With PBEsol, we obtain for ScNbSi<sub>2</sub> in Pmn2<sub>1</sub>, #31 (under biaxial strain of -1.2% in the (010) plane) (remark: without LO-TO splitting) a highest zone-center phonon frequency of 442 cm⁻¹.

Calculations on hexagonal GeSb<sub>4</sub>Te<sub>7</sub> in P-3m1, #164 with PBE+D2 yield a volume of 31.0 Å³ per atom.

Experimentally, SrZn2Sb2 (P-3m1) at ambient pressure has a volume of 27.06 Å³/atom (diffraction). Calculations on SrZn2Sb2 in P-3m1 (at 4 GPa) with PBEsol yield a volume of 24.6 Å³ per atom.

In the lab, InF3 (R-3c) shows a formation enthalpy of -1189.9 kJ/mol (298 K). With LAK, we obtain for InF<sub>3</sub> in Pm-3m, #221 (remark: doubtful: it includes the strain energy of another functional's geometry) a formation energy of -2.96 eV per atom.

Calculations on chalcopyrite-type ZnSnP<sub>2</sub> with WC yield a volume of 22.3 Å³ per atom.

Calculations on GeSi3O8 in P3 with SevenNet-l3i5 (machine-learned potential) yield a volume of 16.7 Å³ per atom.

With PBE, we obtain for LiAgClBr in P4/mmm, #123 (under biaxial strain of +1.2% in the (100) plane) (remark: without LO-TO splitting) a highest zone-center phonon frequency of 142 cm⁻¹.

Calculations on Sc<sub>2</sub>YN<sub>3</sub> in I4/mmm, #139 with SevenNet-l3i5 (machine-learned potential) yield a volume of 12.7 Å³ per atom.

With PBE+U, we obtain for Gd<sub>2</sub>IrZn<sub>3</sub> in P6<sub>3</sub>/mmc, #194 a lattice constant a of 5.398 Å and a lattice constant c of 9.041 Å.

Measurements on In3PAs2 (alloy, F-43m) find a band gap of 0.7 eV (0 K, transmission edge and photoluminescence). Calculations on In<sub>3</sub>PAs<sub>2</sub> in P3m1, #156 with HSE06 yield a calculated band gap of 0.20 eV.

With PBE+D3(BJ), we obtain for AlBNAs in P-6m2, #187 a calculated smallest direct gap of 0.589 eV.

With PBE, we obtain for cubic NaTaO<sub>3</sub> in Pm-3m, #221 (shear strain of +4.5% between the [110] and [001] directions) an energy relative to the unstrained cell of 6.320 meV/atom and a shear stress of 3.566 GPa.

With HSE06, we obtain for ScGaAl<sub>2</sub>O<sub>6</sub> in R3, #146 a calculated band gap of 6.48 eV.

Calculations on Ta<sub>2</sub>Si<sub>3</sub>Ge in Amm2, #38 with PBEsol yield a formation energy of -0.43 eV per atom.

With MACE-MPA-0 (machine-learned potential), we obtain for L12 Fe<sub>3</sub>Pt in Pm-3m, #221 a longitudinal speed of sound in a polycrystal of 4.489 km/s, a transverse speed of sound in a polycrystal of 2.042 km/s and an elastic Debye temperature of 290.9 K.

Calculations on Hf<sub>4</sub>S<sub>2</sub>Se<sub>3</sub>Te<sub>3</sub> in P3m1, #156 (under uniaxial strain of +1% in the [1-100] direction) with PBE+D3(BJ) yield a volume of 25.4 Å³ per atom.

With PBE, we obtain for cubic perovskite CsSnI<sub>3</sub> a calculated band gap of 0.38 eV.

Calculations on Ti<sub>3</sub>CN<sub>2</sub> in P-3m1, #164 (under biaxial strain of +0.5% in the (0001) plane) with GFN1-xTB (tight binding) yield a volume of 9.5 Å³ per atom.

Calculations on ZrSi<sub>5</sub>N<sub>8</sub> in I-4, #82 (under uniaxial strain of -0.8% in the [100] direction) with PET-OMAD-S (machine-learned potential) yield an energy relative to the unstrained cell of 0.054 meV/atom and a uniaxial stress, positive in tension of -0.324 GPa.

Calculations on ScGe<sub>2</sub>SbTe<sub>5</sub> in P3m1, #156 with HSE06 yield a calculated smallest direct gap of 0.660 eV.

With r2SCAN, we obtain for Si4C in Cm (+1% biaxial strain in the (0001) plane, other dimensions held) a density of states within about 0.2 eV of the Fermi level of 0.080 states/eV per atom.

With SCAN, we obtain for an atomically thin sheet of BiCl<sub>3</sub> a calculated smallest direct gap of 3.621 eV.

With r2SCAN, we obtain for Sc<sub>3</sub>BN<sub>4</sub> in P3m1, #156 a calculated band gap of 2.05 eV.

Calculations on CdZnSSe in Pmc2<sub>1</sub>, #26 (under uniaxial strain of +2.4% in the [010] direction) with PBEsol yield a lattice constant a of 3.956 Å, a lattice constant b of 7.212 Å, a lattice constant c of 6.624 Å, a density of 5.076 g/cm³, a mean distance to the nearest neighbour of 2.424 Å and a shortest distance from Cd to its first shell of neighbours of 2.534 Å.